DFT results

When Pb_Al in alpha-AlLiO₂ (biaxially strained by +1% in the (0001) plane ({111} in cubic notation), substituted fraction 1/13) is calculated with LAK (remark: doubtful: it includes the strain energy of another functional's geometry), the substitution energy is 10.29 eV.
When orthorhombic Ga₃P₂As [Imm2] is calculated with DFT-PBE, the V/N is 21.7 Å³/atom.
When a (110) thin film of NiPd (roughly 9 Å in thickness, a {100} face of the cubic parent, outermost palladium substituted with copper) is calculated with DFT (r2SCAN), the calculated energy band gap is 0.00 eV.
We ran WC on a (110)-oriented orthorhombic AlCuMn₂ surface [Pmmm] (film thickness 8.6 Å) (remark: doubtful: it includes the strain energy of another functional's geometry) and found that its surface energy per unit area is 1.85 J m-2.
When the (001) surface of rock-salt KCl [Fm-3m] (18.7 Å film) is calculated with PBE+D3, the CBM depth below vacuum is 1.14 eV. As measured, KCl (Fm-3m) has an electron affinity of 0.413 eV.
We ran DFT (r2SCAN) on Ge substituting for In in corundum-type In2O3 [R-3c] (1 in 12) and found that its substitution energy is 1.45 eV.
We ran HSE06@PBE on vacancy-ordered double perovskite PtCs₂I₆ and found that its calculated energy band gap is 1.13 eV. In experiments on it, the optical gap is 1.3 eV (powder, UV-vis-NIR with integrating sphere).
We ran DFT-PBE on rhombohedral Al₃Ga₂As₄Sb [R3m] and found that its C44 is 32.82 GPa.
We ran DFT (LDA) on monoclinic Al₂In₂BAs₅ [Cm] and found that its calculated energy band gap is 0.41 eV.
We ran PET-MAD-S 1.6 (machine-learned potential) on the (010) surface of SnSi7 [Cmm2] (19.0 Å film, hydrogen-capped) and found that its surface formation energy with respect to the bulk and H₂ molecules is 0.454 J m-2.
We ran DFT-PBE on neutral Vac_Ta (3-fold site) in monoclinic ordered Ta₀.₅Nb₀.₅N [Cm] (24 atoms per supercell) and found that its near-Fermi-level density of states (DOS, window half-width ≈ 0.4 eV) is 0.265 states/eV per atom.
We ran DFT-PBE on orthorhombic Ni₂LaGe₂ [Fmmm] and found that its V/N is 17.9 Å³/atom.
We ran r²SCAN+rVV10 on monoclinic AlSc₂Ga₃P₃N₃ [Cm] (remark: doubtful: it includes the strain energy of another functional's geometry) and found that its E_f is -1.00 eV/atom.
When Al substituting for Pb in Au2Pb [Fd-3m] (1 in 8) is calculated with PET-MAD-S 1.6 (machine-learned potential), the substitution energy is 0.84 eV.
We ran DFT-PBE on a (110)-oriented tetragonal CrZrHfN₃ surface [I4mm] (film thickness 6.7 Å) and found that its work function is 2.64 eV.
When a 2D sheet of monoclinic FeCuCl₄ [C2/m] (thickness 1 layer) is calculated with DFT (LDA), the work function is 6.20 eV.
When a neutral Cu interstitial in SiGe5N8 [Pm] (28-atom cell) is calculated with DFT-PBEsol, the calculated largest gap near EF is 1.703 eV and the calculated energy of the lowest unoccupied state relative to the highest occupied state is 0.000 eV.
We ran DFT-PBE on Mo substituting for Nb in KNaTaNbO6 [F-43m] (1 in 4) (remark: doubtful) and found that its M_tot per cell is 0.052 μB and its highest spin moment of any atom is 0.034 μB.
When orthorhombic NiTiGe₂ [Pmn2₁] is calculated with MACE-MPA-0 (machine-learned potential), the V/N is 14.8 Å³/atom.
We ran r²SCAN+rVV10 on a 2D sheet of 1T-HfSe₂ [P-3m1] (3 ML) and found that its cleavage energy is 0.32 J m-2.
When neutral Vac_Sc (site 3 of 4) in monoclinic Sc₇Cl₁₀ [C2/m] (51 atoms per supercell) is calculated with DFT-PBEsol, the near-Fermi-level density of states (DOS, window half-width ≈ 0.4 eV) is 0.582 states/eV per atom.
We ran DFT-PBE on a (100)-oriented tetragonal ZrO₂ surface (film thickness 9.0 Å) and found that its E_vac − E_VBM is 5.08 eV.
When neutral Cuᵢ in trigonal ordered CdS₀.₇₅Se₀.₂₅ [P3m1] (vs. pure elements, 32 atoms/cell) is calculated with PET-MAD-S 1.6 (machine-learned potential), the ΔEf is 1.11 eV.
When neutral Sᵢ in trigonal ordered Zr₀.₅Ti₀.₅S₂ [P-3m1] (24 atoms per supercell) is calculated with rVV10 (remark: doubtful), the M_tot per cell is 0.247 μB and the highest spin moment of any atom is 0.034 μB.
We ran HSE06@PBE on rhombohedral BiRh₂Zr₂Sb [R3m] and found that its calculated energy band gap is 1.21 eV.
We ran DFT (LDA) on a (11-20)-oriented hexagonal ScH₂Cl surface [P6/mmm] (film thickness 7.1 Å) and found that its E_vac − E_VBM is 5.33 eV.
When monoclinic Ag₂Pt₃ [C2/m] is calculated with DFT (r2SCAN), the a-axis length is 8.747 Å, the b-axis length is 4.002 Å, the lattice parameter c is 6.226 Å, the crystallographic density Dx is 16.62 g cm⁻³, the avg. NN distance rNN is 2.777 Å and the ∠(a, c) of the conventional cell is 132.7 °.
When Si6BiGe5 [P1] (far pair) is calculated with DFT-PBEsol (remark: doubtful), the pair interaction energy (negative = attractive) is -0.256 eV.
When trigonal PbSn₂S₃ [P-3m1] is calculated with DFT-PBE, the E_f is -0.45 eV/atom.
We ran DFT (r2SCAN) on neutral Fe_Se in hexagonal Fe₂Se₃O₉ [P6₃/m] (28 atoms per supercell) (remark: not the ground state) and found that its average nearest-neighbor outward relaxation at the defect site is 0.096 Å and its largest atomic shift in the host crystal is 0.139 Å.
We ran DFT (LDA) on tetragonal SnMg₂SiN₄ [I-4] and found that its me* is 0.28 m0.
We ran SevenNet-0 (machine-learned potential) on triclinic Cd₃ZnSe₄O₁₂ [P-1] and found that its E_f is -1.03 eV/atom.